Task: estimate the PBEsol result for β-cesium lead tribromide (under biaxial strain of -1.2% in the (001) plane).
Answer: volume per atom 39 Å3/atom
Experimentally, unstrained CsPbBr3 (Pnma) has a volume of 39.66 Å³/atom (293 K, diffraction).

Q: What does PET-OMat-S (machine-learned potential) give for Ru6Zn5P in Immm?
A: The volume per atom is 14 Å3/atom.

Q: What does PET-OMAD-S (machine-learned potential) give for monoclinic Ag5Cu3 in P2/m, no. 10?
A: The E_f is 0.1 eV/atom.

Q: What does GAM give for MgPbP2 in I-42d (+2.4% uniaxial strain along [001])?
A: The me* is 0.09 m_e.

Task: estimate the PBEsol result for WAs in P63/mmc.
Answer: volume per atom 16 Å3/atom

Task: estimate the PET-OMAD-S (machine-learned potential) result for Cu7Cd in Fm-3m.
Answer: min. optical phonon freq. at Γ (imag. as negative) 82.84 cm-1

Q: What does r²SCAN give for trigonal Ga4Al4Sb5As3 in P3m1, no. 156 (under biaxial strain of -2.25% in the (11-20) plane)?
A: The E_strain is 11.11 meV per atom and the mean in-plane stress σ∥ (positive = tensile) is -2.993 GPa.

Q: What does PBEsol give for orthorhombic Sr2SnSb2 in Cmc21, no. 36?
A: The Voigt–Reuss–Hill shear modulus is 14.87 GPa, the Young's modulus (Voigt–Reuss–Hill average) is 38.87 GPa, the Poisson's ratio (Hill) is 0.307, the speed of sound (longitudinal, polycrystalline) is 3.163 km s⁻¹, the polycrystalline transverse sound velocity is 1.669 km s⁻¹ and the Debye temperature derived from elastic moduli is 172.4 K.

Q: What does LDA+SOC give for orthorhombic bismuth nickelate in Imma, no. 74?
A: The net spin moment is 0.0 μ_B/atom.

Task: estimate the HSE06 result for rhombohedral Cs2InBiI6 in R3, no. 146 (+1.5% shear, axes [1-100] and [0001]) (remark: doubtful: the cells may differ in a second way, such as a distortion that only some of them made, so their differences needn't come from the stated change).
Answer: calculated Eg^dir 0.776 eV and hole effective mass (harmonic mean over directions) 0.080 m_e

Q: What does GLLB-SC give for cubic BeZn3Se4 in P-43m, no. 215 (+1.5% strain applied along the [001] axis)?
A: The hole effective mass (harmonic mean over directions) is 0.346 m_e.

Q: What does HSE06 give for orthorhombic aluminum tetraoxycarbide in Cmc21, no. 36?
A: The volume per atom is 12 Å3/atom.
In experiments on Al4CO4 (Cmc21), the volume is 12.46 Å³/atom (diffraction).

Q: What does AM05 give for Ti2TaV3C4 in P-3m1 (at 16 GPa)?
A: The mean density of states in a window of roughly ±0.2 eV centred on EF is 0.595 states/eV per atom, the spin polarization near the Fermi level is 8.02 % and the max. atomic spin moment ms is 0.457 Bohr magnetons.

Task: estimate the PBEsol result for CdP2 in Pna21.
Answer: volume per atom 23 Å3/atom
Experiment gives CdP2 (Pna21) a volume of 23.07 Å³/atom (diffraction).

Q: What does PBEsol give for orthorhombic SbNO in I212121, no. 24 (-1.5% strain applied along the [001] axis)?
A: The me* is 0.44 m_e.

Task: estimate the HSE06 result for Mg2HfAl in P4/mmm.
Answer: E_f -0.1 eV/atom

Q: What does OFR2 give for TiPdGe in F-43m (remark: doubtful: it includes the strain energy of another functional's geometry)?
A: The ΔE (vs. Pnma phase) is 59.11 meV per atom.

Q: What does r²SCAN give for cubic Mn3VRh4 in Im-3m, no. 229?
A: The mean density of states in a window of roughly ±0.2 eV centred on EF is 0.507 states/eV per atom, the spin polarization near the Fermi level is 66.23 %, the Voigt–Reuss–Hill shear modulus is 89.23 GPa, the Young's modulus (Voigt–Reuss–Hill average) is 226.2 GPa, the max. atomic spin moment ms is 3.946 Bohr magnetons and the Poisson's ratio (Hill) is 0.268.

Task: estimate the r²SCAN result for monoclinic AuZn5 in P21/m, no. 11 ((010) biaxial strain, ε∥ = -2.25%, ε⊥ = 0).
Answer: average nearest-neighbor distance ⟨dNN⟩ 2.573 Å, shortest bond length from Zn to its first coordination sphere 2.537 Å and first-shell Zn bond distance (max.) 2.959 Å

Task: estimate the evGW0@r2SCAN result for trigonal SrGaSiH in P3m1, no. 156.
Answer: calculated Eg^dir 1.836 eV

Task: estimate the HSEsol result for rhombohedral BaSc2FeO6 in R-3, no. 148.
Answer: net spin moment 0.2 μ_B/atom

Q: What does r²SCAN give for RbMgBiCl6 in P312?
A: The onset energy of strong light absorption (abs. coeff. 10/μm) is 4.530 eV, the reflectivity at 589 nm is 8.990 %, the index of refraction n for 589 nm light is 1.856, the extinction coefficient at 589 nm is 0.000, the index of refraction n for 193 nm light is 1.259 and the extinction coefficient at 193 nm is 1.229.

Q: What does r²SCAN give for tetragonal Au8In in I4/mmm, no. 139?
A: The E_f is -0.1 eV/atom.

Q: What does HSEsol give for monoclinic Cu4Hf2Se5S in Pm, no. 6?
A: The calculated bandgap is 1.0 eV.

Q: What does PBEsol give for monoclinic K3Rb3H4F2 in C2, no. 5?
A: The me* is 0.63 m_e.

Task: estimate the HSE06 result for VO2 in I41/a (on the lattice of NbO2) (remark: doubtful: differences from other cells or methods may come from unequal k-meshes, smearings or other settings).
Answer: max. atomic spin moment ms 0.877 Bohr magnetons

Q: What does r2SCAN+SOC give for orthorhombic Sr2Au2Bi in Immm, no. 71?
A: The mean density of states in a window of roughly ±0.2 eV centred on EF is 0.410 states/eV per atom.

Task: estimate the HSE06 result for cubic MnPtCoAl in F-43m, no. 216 (remark: without LO-TO splitting).
Answer: highest phonon wavenumber at q = 0 (without LO–TO splitting) 291 cm-1

Task: estimate the HSE06 result for triclinic Mg3Zn3S5Se in P1, no. 1 (+1.2% strain applied along the [100] axis).
Answer: lattice constant a 6.938 Å, unit cell dimension b 6.867 Å, c-axis length 7.527 Å, density ρ 3.213 g/cm^3, average nearest-neighbor distance ⟨dNN⟩ 2.388 Å and shortest bond length from Mg to its first coordination sphere 2.432 Å

Task: estimate the PBEsol result for rhombohedral HgZn4S2Te3 in R3m, no. 160 (under biaxial strain of +1% in the (0001) plane).
Answer: volume per atom 26 Å3/atom

Task: estimate the LDA result for tetragonal Ba2Ni4Sn3Bi in P-4m2, no. 115.
Answer: volume per atom 21 Å3/atom

Q: What does MEAM (force field) give for tetragonal Mn5FeCo4 in P4/mmm, no. 123?
A: The min. optical phonon freq. at Γ (imag. as negative) is 78.85 cm-1.